{"formula": "NiLa2O4", "sg": "Cmce", "measured": "volume = 13.39 Å³/atom (diffraction)", "xc": "PBEsol", "mean atomic volume [Å^3/atom]": 12.9}